Computed values

Calculations on ScGa₂Al₂N₅ (scandium gallium aluminum nitride) (space group R3m, No. 160) with HSE12 yield a theoretical band gap of 4.22 eV.

Calculations on intermetallic BaPtAl₆ (space group P4/mmm, No. 123) with LDA yield a theoretical band gap of 0.00 eV.

With HSE06, we obtain for ordered W₀.₂₅Mo₀.₇₅Ru (space group P6̄m2, No. 187) a theoretical band gap of 0.00 eV.

With LDA, we obtain for fluorine (space group R3̄m, No. 166) (at 4 GPa) (remark: doubtful: the pseudopotential, basis or grid may have caused an error) a theoretical band gap of 1.59 eV.

With HSE06, we obtain for intermetallic LiMgSc₂Pt₂ (space group P1̄, No. 2) a theoretical band gap of 0.00 eV.

Measurements on Bi2GeO5 (orthorhombic, Cmc21) find an optical gap of 3.35 eV (powder, nanostructure, from absorption edge near 370 nm, nanosheet microflowers, UV-vis diffuse reflectance). With HSE12s, we obtain for Bi2GeO5 (space group Cmc21) a theoretical band gap of 3.92 eV.

With HSE06, we obtain for AgIn3As2Se2 (space group P-4m2) a theoretical band gap of 0.49 eV.

In experiments on CuGeO3 (Pmma), the band gap is 3.5 eV (orthorhombic chain germanate, optical absorption). Calculations on orthorhombic copper germanate with TPSSh (remark: not the ground state) yield a theoretical band gap of 1.91 eV.

Calculations on YInF₆ (yttrium indium fluoride) (space group Fm3̄m, No. 225) with M06 yield a theoretical band gap of 7.95 eV.

With HSEsol+SOC, we obtain for intermetallic Mg₄PdAg₂ (space group R3̄m, No. 166) a theoretical band gap of 0.00 eV.

Calculations on HfZn3 (space group P63/mmc) with HSE06 yield a theoretical band gap of 0.00 eV.

With PBEsol, we obtain for intermetallic Y₂Co₃Al (space group R3̄m, No. 166) a theoretical band gap of 0.00 eV.

Calculations on HfZr3Pd2 (space group P4mm) with TM yield a theoretical band gap of 0.00 eV.

Calculations on CaGeP₂O₈ (space group C2/m, No. 12) (on the lattice of CaSnP2O8) with PBEsol yield a theoretical band gap of 3.48 eV.

Calculations on IrAgCu2Al4 (space group Cmm2) with HSE06 yield a theoretical band gap of 0.00 eV.

With PBEsol, we obtain for Sr₂GeSe₃ (space group P3̄m1, No. 164) a theoretical band gap of 1.42 eV.

Calculations on Cd₄ZnS₂Se₃ (space group R3m, No. 160) (+2% biaxial strain in the (0001) plane, other dimensions held) with DD-r²SCANH yield a theoretical band gap of 1.89 eV.

With PBEsol, we obtain for Ba₃Si₅ (barium silicide) (space group P6̄2m, No. 189) (on the lattice of Sr3Si5) a theoretical band gap of 0.00 eV.

Calculations on barium hexafluorotitanate (space group R3̄m, No. 166) (+2.4% uniaxial strain along [11-20]) with GW (G₀W₀@r²SCAN) yield a theoretical band gap of 8.54 eV.

Calculations on HfSnS2Te2 (space group P3m1) (+3% uniaxial strain along [11-20], other dimensions held) with HSE06+D3(BJ) yield a theoretical band gap of 0.00 eV.

With vdW-DF3-opt2, we obtain for AlVO4 (space group P2/c) a theoretical band gap of 1.48 eV.

Calculations on Ga₂Al₂PAs₂Sb (space group P1, No. 1) with r²SCANh yield a theoretical band gap of 1.74 eV.

With HSE06, we obtain for LaPbO2Br (space group I4mm) (+2% biaxial strain in the (001) plane) a theoretical band gap of 3.71 eV.

With M06-SX, we obtain for Cs2SrZnI2Br4 (space group I4/mmm) a theoretical band gap of 3.94 eV.